HSE06 gives Cs2OsBr2F4 (space group Fmmm, orthorhombic) a computed least direct gap of 1.99 eV.
HSE06 gives 4H-SnSe2 (space group P63mc) a computed least direct gap of 1.38 eV, a computed band gap with spin-orbit coupling of 1.03 eV and a computed least direct gap with spin-orbit coupling of 1.34 eV. In experiments on SnSe2 (P-3m1), the smallest direct gap is 1.62 eV (optical measurement) and the band gap is 1.03 eV.
HSE06 gives NaLiPaCl6 (space group P-31c) a computed least direct gap of 3.43 eV.
GW (G₀W₀@HSE06) predicts that Ag2InGaTe4 (space group I-42m, tetragonal) has a computed least direct gap of 0.88 eV, a quasiparticle weight at valence top of 0.76 and a quasiparticle weight at conduction bottom of 0.78. Measurements on AgGa0.5In0.5Te2 (alloy, I-42d) find a band gap of 1.12 eV (film, 295 K, optical absorption edge).
r2SCAN gives CeMgS3 (space group P21/m) a computed least direct gap of 0.19 eV.
HSE06 predicts that RbMgScO3 (space group Cmcm) has a computed least direct gap of 5.79 eV and a computed band gap with spin-orbit coupling of 5.76 eV.
HSE06 gives Ag6BrCl5 (space group P3m1, trigonal) a computed least direct gap of 2.44 eV and a computed band gap with spin-orbit coupling of 2.34 eV.
HSE06 predicts that NaMgCuH4 (space group P2_1/m, monoclinic) has a computed least direct gap of 3.99 eV and a computed band gap with spin-orbit coupling of 3.62 eV.
HSE06 gives FeGaF5 (space group Immm, orthorhombic) a computed least direct gap of 3.78 eV.
HSE06 gives ScCrV2O6 (space group P1, triclinic) a computed least direct gap of 2.84 eV.
HSE06 predicts that AcCrPoO6 (space group P-31c) has a computed least direct gap of 2.06 eV and a computed band gap with spin-orbit coupling of 2.02 eV.
HSE06 gives CuScSnS3 (space group P2_1/m, monoclinic) a computed least direct gap of 2.09 eV, a computed band gap with spin-orbit coupling of 1.56 eV and a computed least direct gap with spin-orbit coupling of 2.08 eV.
HSE06 gives BaOsO5 (space group Imm2) a computed least direct gap of 2.68 eV, a computed band gap with spin-orbit coupling of 2.65 eV and a computed least direct gap with spin-orbit coupling of 2.65 eV.
r²SCAN+rVV10 gives C17H16ClNO (space group P2_1, monoclinic) a computed least direct gap of 3.35 eV.
HSE06 gives NbOI2Br (space group C2) a computed least direct gap of 1.82 eV, a computed band gap with spin-orbit coupling of 1.65 eV and a computed least direct gap with spin-orbit coupling of 1.65 eV.
r²SCAN+rVV10 gives Sr8Sb5At (space group I-4, tetragonal) a computed least direct gap of 1.51 eV, a computed band gap with spin-orbit coupling of 1.33 eV and a computed least direct gap with spin-orbit coupling of 1.33 eV.